Computed values

Within optPBE-vdW, Hf4Nb4Mo (I4/mmm) is found to have a calculated band gap of 0.0 eV.

rhombohedral MgBe3SeTe3 (No. 160) was studied in GW (G₀W₀@r2SCAN), where its calculated band gap equals 3.2 eV.

A15 trivanadium silicide (uniaxial strain ∥ [111]: +0.75%) was studied in LDA, where its calculated band gap equals 0.0 eV. Measurements on unstrained V3Si (Pm-3n) find a band gap of 0 eV (a metal, no gap).

Within LDA, Pd3Sn (Fm-3m) (on the lattice of Cu3Sn) is found to have a calculated band gap of 0.0 eV.

Within TASK, orthorhombic Nb4WCr3N4 (No. 38) is found to have a calculated band gap of 0.0 eV.

Within HSE06, rhombohedral Pb4Si3 (No. 160) (in the Sn4Si3 lattice) is found to have a calculated band gap of 0.0 eV.

B20 CoGe (P213) (-2.4% biaxial strain in the (001) plane) was studied in HSE06, where its calculated band gap equals 0.0 eV. In experiments on unstrained CoGe (P213), the band gap is 0 eV (metallic, no gap).

monoclinic Cu2HfTe3 (No. 12) was studied in HSE06, where its calculated band gap equals 0.7 eV.